compound	space group	system	method	remark	result	expt.
iron(II) sulfide	R-3m	-	DFT-PBEsol	-	mass per unit volume 5.579 g/cm3; average nearest-neighbor distance ⟨d_NN⟩ 2.380 Å; unit-cell parameter a 3.111 Å; unit-cell parameter c 9.369 Å; mean distance d_avg of the 6 nearest atoms from the Fe site 2.380 Å	FeS (P-62c): density 4.84 g/cm³ (given as specific gravity)
TiTaC2	C2/m	+2.25% uniaxial strain along [001]	DFT (LDA)	-	electronic DOS in a window of about ±0.2 eV centered on the Fermi energy 0.299 states/eV per atom	-
CSSn2	P63/mmc	-	DFT-r2SCAN	doubtful	electronic DOS in a window of about ±0.2 eV centered on the Fermi energy 0.302 states/eV per atom	-
Ag2InN2I	I-4m2	+0.5% biaxial strain in the (001) plane	SevenNet-0 (machine-learned potential)	-	E_strain 0.346 meV per atom; direction-averaged in-plane stress σ_ip (positive for tension) 0.612 GPa	-
Bi2S3Sb	P-3m1	-	DFT-r2SCAN	-	electronic DOS in a window of about ±0.2 eV centered on the Fermi energy 0.509 states/eV per atom	-
magnesium metaphosphate	P42/mnm	-	HSEsol	-	computed electronic band gap 4.6 eV	-
BiSSbTe2	-	freestanding sheet	DFT (LDA)	doubtful	electron affinity χ 4.3 eV	-
AlGa3In4N7P	Pm	-	DFT (LDA)	-	computed electronic band gap 0.0 eV	-
BiSbSe3	-	sheet, +2% uniaxial strain along a shortest lattice vector, other dimensions held	DFT (LDA)	doubtful	electron affinity χ 5.4 eV	-
AsBiGaIn	Pmm2	-	DFT-PBE	-	compression modulus 41 GPa	-
Ca3H3P	Pm-3m	-	DFT-PBE	-	computed electronic band gap 2.3 eV	-
3R-WS2	R3m	-	GFN1-xTB (tight binding)	-	Hill shear modulus 38.60 GPa; Young's modulus (Voigt–Reuss–Hill average) 95.93 GPa; elastic stiffness constant C11 207.2 GPa; elastic stiffness constant C12 39.98 GPa; elastic stiffness constant C13 15.34 GPa	WS2 (P63/mmc): Young's modulus 302.4 GPa (monolayer)
AsO8PSc2	I-4m2	+1.5% isotropic strain within the (001) plane	DFT-PBE	-	computed minimum direct band gap 4.258 eV	-
MoTaW2	P2/m	+1% axial strain in the [010] direction	DFT-PBEsol	-	cell volume per atom 16 Å^3/atom	-
GaPRu2	P21	-	DFT-PBE	-	average Ru-site bond length (first coordination sphere) 2.406 Å	-
TeO3	R-3c	-	SevenNet-0 (machine-learned potential)	-	cell volume per atom 12 Å^3/atom	volume 11.27 Å³/atom (diffraction)
C15 Al2Sc	Fd-3m	-	DFT-PBE	-	electronic DOS in a window of about ±0.2 eV centered on the Fermi energy 0.607 states/eV per atom	-
Ba2HfO6Pb	P4/mmm	-	DFT-HSE06	-	computed minimum direct band gap 2.714 eV	-
CGe3	P-4m2	-	PET-OMAD-S (machine-learned potential)	-	elastic stiffness constant C44 78.39 GPa; VRH Poisson's ratio 0.265; Vickers hardness predicted by an empirical model 8.675 GPa; longitudinal wave speed c_L in a polycrystal 5.626 km s⁻¹; aggregate shear-wave velocity V_S 3.180 km s⁻¹; elastic-constant Debye temperature T_D 411.1 K	-
Al2GaIn3N6	P3m1	-1.2% isotropic strain within the (11-20) plane	HSE06@PBE	-	computed electronic band gap 1.7 eV	-
ilmenite-type MgSnO3	R-3	-	HSEsol	-	computed minimum direct band gap 4.274 eV	-
ordered PbS0.75Se0.25	R-3m	-	PET-OMAD-S (machine-learned potential)	-	cell volume per atom 26 Å^3/atom	-
hcp palladium	-	-	CHGNet 0.3.0 (machine-learned potential)	-	cell volume per atom 15 Å^3/atom	Pd (Fm-3m): volume 14.75 Å³/atom (diffraction)
AlNaO6Si2 jadeite	-	-1.5% isotropic strain within the (001) plane	mBJ	-	electron effective mass 0.49 m_e	-